First-principles data

filled skutterudite P12PrRu4 by vdW-DF3-opt2 -> elastic stiffness constant C33 304 GPa, elastic stiffness constant C44 103 GPa, elastic stiffness constant C66 103 GPa
wurtzite CdSe by PBE0 -> elastic stiffness constant C33 82.0 GPa, elastic stiffness constant C44 14.2 GPa, elastic stiffness constant C66 15.8 GPa [measured: C33 84.3 GPa (hexagonal, single crystal, 298 K), C44 13.4 GPa, C66 14.3 GPa (hexagonal, 298 K, ultrasound)]
rock-salt BaO (Fm-3m) by PBE+D3 -> elastic stiffness constant C33 128 GPa, elastic stiffness constant C44 34.5 GPa, elastic stiffness constant C66 34.5 GPa [measured: C44 34 GPa (single crystal, single-crystal ultrasonics)]
LiGdF4 (I41/a) by PBEsol -> elastic stiffness constant C33 154 GPa, elastic stiffness constant C44 36.2 GPa, elastic stiffness constant C66 22.8 GPa
diopside (CaMgSi2O6) (C2/c) by r2SCAN+D3 -> elastic stiffness constant C33 286 GPa, elastic stiffness constant C44 85.1 GPa, elastic stiffness constant C66 81.8 GPa
rock-salt INa by r2SCANh -> elastic stiffness constant C33 35.2 GPa, elastic stiffness constant C44 8.1 GPa, elastic stiffness constant C66 8.1 GPa [measured: C44 7.37 GPa (single crystal, 293 K, ultrasonic)]
Ni (Fm-3m) by BEEF-vdW -> elastic stiffness constant C33 256 GPa, elastic stiffness constant C44 122 GPa, elastic stiffness constant C66 122 GPa [measured: C44 125 GPa (fcc)]
Bi12GeO20 (I23) by RPBE -> elastic stiffness constant C33 78.4 GPa, elastic stiffness constant C44 10.5 GPa, elastic stiffness constant C66 10.5 GPa [measured: C44 25.5 GPa (cubic, single crystal)]
karrooite (MgO5Ti2) (Cmcm) by vdW-DF3-opt2 -> elastic stiffness constant C33 253 GPa, elastic stiffness constant C44 77.6 GPa, elastic stiffness constant C66 51.5 GPa
A15 Nb3Sn (Pm-3n) by vdW-DF-cx -> elastic stiffness constant C33 237 GPa, elastic stiffness constant C44 31.8 GPa, elastic stiffness constant C66 31.8 GPa [measured: C44 39.6 GPa (300 K)]
Co3Al2Si3O12 (Ia-3d) by PBE+D3 (remark: D3 may have made this false) -> elastic stiffness constant C33 293 GPa, elastic stiffness constant C44 84.5 GPa, elastic stiffness constant C66 84.5 GPa
CdP2Si (I-42d) by AM05 -> elastic stiffness constant C33 109 GPa, elastic stiffness constant C44 55.0 GPa, elastic stiffness constant C66 53.3 GPa
Al2Y (Fd-3m) by MS2 -> elastic stiffness constant C33 187 GPa, elastic stiffness constant C44 59.0 GPa, elastic stiffness constant C66 59.0 GPa
GeO4Zr (I41/a) by revTPSS -> elastic stiffness constant C33 322 GPa, elastic stiffness constant C44 71.5 GPa, elastic stiffness constant C66 86.6 GPa
CeO4P (P21/c) by r2SCAN+rVV10 -> elastic stiffness constant C33 202 GPa, elastic stiffness constant C44 52.8 GPa, elastic stiffness constant C66 47.4 GPa
perovskite F3KMg by MS2 -> elastic stiffness constant C33 146 GPa, elastic stiffness constant C44 49.3 GPa, elastic stiffness constant C66 49.3 GPa [measured: C44 50 GPa (298 K, ultrasonic pulse superposition)]